Simulation summary

We ran PBEsol on tetragonal Ba2TiTaO6 (P4/mmm, no. 123) and found that its energy of formation is -3.1 eV/atom.

When Cu2AlGaO4 (P-3m1) is calculated with PBEsol, the energy of formation is -1.8 eV/atom.

When hexagonal GaS (P6_3mc, no. 186) is calculated with r²SCAN+rVV10, the energy of formation is -0.8 eV/atom. Measurements on GaS (P63/mmc) find a formation enthalpy of -209.3 kJ/mol (298 K).

We ran PBEsol on tetragonal CaVS3 (P4mm, no. 99) and found that its energy of formation is -1.2 eV/atom.

When Ti3W3Al2C4 (P3m1) is calculated with PET-OMAD-S (machine-learned potential), the energy of formation is -0.6 eV/atom.

We ran PET-OMat-S (machine-learned potential) on SrZrPd2Sb2 (R3m) and found that its energy of formation is -0.8 eV/atom.

When trigonal InGaAlAs3 (P3m1, no. 156) is calculated with PBE, the energy of formation is -0.3 eV/atom.

When InGa (Pm-3m) is calculated with SevenNet-0 (machine-learned potential), the energy of formation is 0.1 eV/atom.

We ran PET-OMAD-S (machine-learned potential) on rhombohedral In3Ga4P7 (R3m, no. 160) and found that its energy of formation is -0.3 eV/atom.

We ran SevenNet-l3i5 (machine-learned potential) on rhombohedral CaSnF4 (R-3m, no. 166) and found that its energy of formation is -3.1 eV/atom.

When monoclinic HfO2 (P21/c) is calculated with AM05 (remark: doubtful: it includes the strain energy of another functional's geometry), the energy of formation is -3.5 eV/atom. Experimentally, it has a formation enthalpy of -1144.7 kJ/mol (monoclinic, 298 K).

We ran PBE on orthorhombic HfZrO3S (Pmm2, no. 25) (remark: doubtful: it relaxed to a cell whose proportions differ from the given one's by over 8%) and found that its energy of formation is -2.8 eV/atom.

We ran PET-OMAD-S+D3(BJ) (machine-learned potential) on rhombohedral BiSbSe2Te (R3m, no. 160) and found that its energy of formation is -0.3 eV/atom.

When monoclinic HfPtS4 (P2/m, no. 10) is calculated with PBE+D3(BJ), the energy of formation is -1.0 eV/atom.

When tetragonal Pb3ZrTi2O9 (P4mm, no. 99) is calculated with r2SCAN (remark: doubtful: it relaxed to a cell whose proportions differ from the given one's by over 8%), the energy of formation is -2.6 eV/atom.

When monoclinic SnZnTe2 (Cm, no. 8) is calculated with PBE, the energy of formation is -0.3 eV/atom.

When cubic BAl3N4 (P-43m, no. 215) is calculated with PBE, the energy of formation is -1.1 eV/atom.

We ran RPBE on hexagonal HfSc3 (P-6m2, no. 187) and found that its energy of formation is 0.0 eV/atom.

When SnGeO4 (I-4m2) is calculated with PBEsol, the energy of formation is -1.5 eV/atom.

When orthorhombic ordered Si0.5Ge0.5 (Imm2, no. 44) is calculated with PBEsol, the energy of formation is 0.0 eV/atom.

When orthorhombic CaPb5SnGeO2 (Amm2, no. 38) is calculated with MACE-MPA-0 (machine-learned potential), the energy of formation is -0.6 eV/atom.

We ran RPBE on rhombohedral PtRhCo2 (R-3m, no. 166) (remark: doubtful: it includes the strain energy of another functional's geometry) and found that its energy of formation is 0.0 eV/atom.

When rhombohedral perovskite LaCoO3 is calculated with PBEsol, the energy of formation is -2.3 eV/atom. In experiments on it, the formation enthalpy is -1232 kJ/mol (powder, 298.15 K, acid solution calorimetry).

We ran vdW-DF-cx on trigonal BiSbS2 (P3m1, no. 156) (remark: doubtful: it includes the strain energy of another functional's geometry) and found that its energy of formation is -0.4 eV/atom.